{"compound": "In₂AlN₃", "space_group": "No. 164", "system": "-1.2% uniaxial strain parallel to [0001]", "method": "GGA-PBEsol", "longitudinal sound velocity v_l (polycrystalline) [km s⁻¹]": 7.023, "v_t (polycrystal) [km s⁻¹]": 4.014, "Debye temperature (elastic) [K]": 595.8}
{"compound": "InAuAgSb", "space_group": "P3m1", "method": "r²SCAN", "computed band gap [eV]": 0.00}
{"compound": "Heusler ZrNi₂Al", "method": "SCAN", "computed band gap [eV]": 0.00, "measured": "band gap = 0 eV (Heusler, a metal, no gap)"}
{"compound": "Al2NP", "space_group": "P-4m2", "method": "LDA", "average DOS within approximately ±0.2 eV of the Fermi level [states/eV per atom]": 0.099, "G_Hill [GPa]": 62.78, "isotropic Young's modulus in the Voigt–Reuss–Hill (VRH) scheme [GPa]": 162.3, "elastic stiffness coefficient c11 [GPa]": 209.4, "elastic stiffness coefficient c12 [GPa]": 80.62, "elastic stiffness coefficient c13 [GPa]": 105.8}
{"compound": "clausthalite (lead(II) selenide)", "system": "+2.4% uniaxial strain parallel to [001]", "method": "GGA-PBEsol", "remark": "doubtful: the gap is so narrow that the bands may be inverted", "CBM effective mass [mₑ]": 0.11, "measured": "unstrained PbSe (Fm-3m): electron mass = 0.07 m_e (300 K)"}
{"compound": "SrAg", "space_group": "No. 123", "method": "PET-OMAD-S (machine-learned potential)", "remark": "doubtful: the cell and its end members may not have kept one structure", "enthalpy of mixing ΔH_mix with respect to pure Fm3̄m strontium and Fm3̄m silver [meV per atom]": -219.9}
{"compound": "B2 PdCu", "system": "under 20 GPa pressure", "method": "GGA-PBEsol", "electron-phonon coupling strength λ": 0.109, "mean free path l_e of conduction electrons at 300 K [nm]": 30.07}
{"compound": "ZnPt", "space_group": "P-6m2", "method": "GGA-PBE", "basal-plane ρλ [10⁻¹⁶ Ω m²]": 7.611, "ρλ along the c-axis [10⁻¹⁶ Ω m²]": 7.134}
{"compound": "Ta₂RuAl", "space_group": "No. 139", "method": "GGA-PBEsol", "atomic volume [Å³/atom]": 15.8}
{"compound": "rock-salt calcium telluride", "system": "under 2 GPa pressure", "method": "GW (G₀W₀@PBE)", "computed band gap [eV]": 2.57, "measured": "CaTe (Fm-3m) at ambient pressure: optical gap = 4.1 eV"}
{"compound": "Cs4ClF3", "space_group": "Pm-3m", "method": "WC", "hole conductivity effective mass (directional harmonic mean) [mₑ]": 1.857}
{"compound": "wurtzite zinc telluride", "space_group": "No. 186", "system": "under 4.5 GPa pressure", "method": "GGA-PBEsol", "atomic volume [Å³/atom]": 25.9, "measured": "ZnTe (P63mc) at ambient pressure: volume = 27.59 Å³/atom (diffraction)"}
{"compound": "rhombohedral Al4C3", "space_group": "R-3m", "system": "-1% biaxial strain in the (0001) plane", "method": "GGA-PBEsol", "G_Hill [GPa]": 116.9, "isotropic Young's modulus in the Voigt–Reuss–Hill (VRH) scheme [GPa]": 287.4, "elastic stiffness coefficient c11 [GPa]": 354.4, "elastic stiffness coefficient c12 [GPa]": 136.2, "elastic stiffness coefficient c13 [GPa]": 58.96}
{"compound": "zinc-blende boron phosphide", "system": "+1.6% uniaxial strain parallel to [001]", "method": "LDA", "hole conductivity effective mass (directional harmonic mean) [mₑ]": 0.282, "strain energy [meV per atom]": 2.844, "uniaxial stress (tension positive) [GPa]": 5.234}
{"compound": "rock-salt rubidium chloride", "method": "GGA-PBEsol", "G_Hill [GPa]": 8.41, "isotropic Young's modulus in the Voigt–Reuss–Hill (VRH) scheme [GPa]": 21.59, "elastic stiffness coefficient c11 [GPa]": 39.27, "elastic stiffness coefficient c12 [GPa]": 5.39, "elastic stiffness coefficient c44 [GPa]": 5.04, "polycrystalline Poisson's ratio ν (Hill average)": 0.284, "measured": "shear modulus = 7.5 GPa (cubic, polycrystal, 293 K), Young's modulus = 19 GPa (polycrystal, 298 K), C11 = 36.24 GPa (cubic, single crystal, 300 K), C12 = 6.15 GPa (NaCl structure, single crystal, 298 K, adiabatic, ultrasonic), C44 = 4.93 GPa (NaCl type, single crystal, 4.2 K), Poisson's ratio = 0.299 (rock salt, 298 K, Hill average from single-crystal stiffnesses, ultrasonic pulse)"}
{"compound": "rock-salt yttrium arsenide", "space_group": "No. 225", "method": "PET-OMAD-S (machine-learned potential)", "G_Hill [GPa]": 49.63, "isotropic Young's modulus in the Voigt–Reuss–Hill (VRH) scheme [GPa]": 124.7, "elastic stiffness coefficient c11 [GPa]": 196.9, "elastic stiffness coefficient c12 [GPa]": 29.40, "elastic stiffness coefficient c44 [GPa]": 34.47, "polycrystalline Poisson's ratio ν (Hill average)": 0.256}
{"compound": "table salt", "system": "under 2 GPa pressure", "method": "GGA-PBEsol", "G_Hill [GPa]": 18.39, "isotropic Young's modulus in the Voigt–Reuss–Hill (VRH) scheme [GPa]": 47.09, "elastic stiffness coefficient c11 [GPa]": 78.41, "elastic stiffness coefficient c12 [GPa]": 14.43, "elastic stiffness coefficient c44 [GPa]": 12.47, "measured": "NaCl (Fm-3m) at ambient pressure: C11 = 49.6 GPa (300 K), C12 = 12.8 GPa (293 K); NaCl (halite, Fm-3m) at ambient pressure: shear modulus = 15 GPa; NaCl (rock salt, Fm-3m) at ambient pressure: Young's modulus = 40 GPa; NaCl (rock-salt, Fm-3m) at ambient pressure: C44 = 13 GPa (298 K)"}
{"compound": "wurtzite beryllium selenide", "method": "r²SCAN", "CBM effective mass [mₑ]": 0.39}
{"compound": "WTaN₂", "space_group": "No. 156", "method": "r²SCAN", "crystallographic density D_x [g/cm^3]": 13.16, "nearest-neighbor distance averaged over all atoms [Å]": 1.963, "unit-cell parameter a [Å]": 3.047, "lattice parameter c [Å]": 6.164, "mean distance between the tantalum site and the 4 closest atoms [Å]": 2.047}
{"compound": "cubic BaF2", "space_group": "Fm-3m", "method": "GGA-PBEsol", "CBM effective mass [mₑ]": 0.49}
{"compound": "3C-silicon carbide", "system": "+1% biaxial strain in (001), no Poisson relaxation", "method": "GFN1-xTB (tight binding)", "computed band gap [eV]": 1.89, "measured": "unstrained SiC (3C, F-43m): band gap = 2.39 eV"}
{"compound": "PtCu₂", "space_group": "No. 139", "method": "PET-OMat-S (machine-learned potential)", "formation energy [eV/atom]": -0.12}
{"compound": "ordered Sn₀.₅Ge₀.₂₅Si₀.₂₅", "space_group": "No. 115", "system": "+3% uniaxial strain parallel to [001]", "method": "GGA-PBEsol", "elastic stiffness coefficient c44 [GPa]": 38.58, "strain energy [meV per atom]": 5.044, "polycrystalline Poisson's ratio ν (Hill average)": 0.251, "longitudinal sound velocity v_l (polycrystalline) [km s⁻¹]": 4.372, "v_t (polycrystal) [km s⁻¹]": 2.519, "Debye temperature (elastic) [K]": 274.2}
{"compound": "ZrScN₂", "space_group": "No. 59", "system": "periodic 2/2 multilayer", "method": "GGA-PBEsol", "average DOS within approximately ±0.4 eV of the Fermi level [states/eV per atom]": 0.218, "G_Hill [GPa]": 179.3, "isotropic Young's modulus in the Voigt–Reuss–Hill (VRH) scheme [GPa]": 431.2, "polycrystalline Poisson's ratio ν (Hill average)": 0.203, "longitudinal sound velocity v_l (polycrystalline) [km s⁻¹]": 8.986, "v_t (polycrystal) [km s⁻¹]": 5.487}
{"compound": "CaNiH3", "space_group": "Pm-3m", "method": "r²SCAN", "formation energy [eV/atom]": -0.52}
{"compound": "aluminum nitride", "system": "biaxial ε_∥ = +2%, (0001) plane", "method": "GGA-PBE", "atomic volume [Å³/atom]": 10.9, "measured": "unstrained AlN (P63mc): volume = 10.43 Å³/atom (diffraction)"}
{"compound": "CsN₂", "space_group": "No. 139", "system": "same cell size and shape as CsO₂", "method": "GGA-PBE", "average DOS within approximately ±0.2 eV of the Fermi level [states/eV per atom]": 0.596, "average band velocity magnitude at E_F [10⁵ m/s]": 4.014}
{"compound": "VNbCN", "space_group": "R3m", "method": "LDA", "formation energy [eV/atom]": -0.99}
{"compound": "CsCl-type YAg", "system": "same cell size and shape as YIn", "method": "GGA-PBEsol", "average DOS within approximately ±0.2 eV of the Fermi level [states/eV per atom]": 0.674, "average band velocity magnitude at E_F [10⁵ m/s]": 5.264}
{"compound": "rock-salt lithium chloride", "method": "PBE+D3", "atomic volume [Å³/atom]": 16.7, "measured": "volume = 17.00 Å³/atom (diffraction)"}
{"compound": "antifluorite dipotassium sulfide", "method": "PBE+D3", "atomic volume [Å³/atom]": 33.6, "measured": "volume = 33.65 Å³/atom (diffraction)"}
{"compound": "indium(III) phosphide", "system": "-1.5% uniaxial strain parallel to [001]", "method": "GW (G₀W₀@LDA)", "computed minimum direct band gap [eV]": 1.208, "measured": "unstrained InP (cubic (-43m), F-43m): band gap = 1.35 eV"}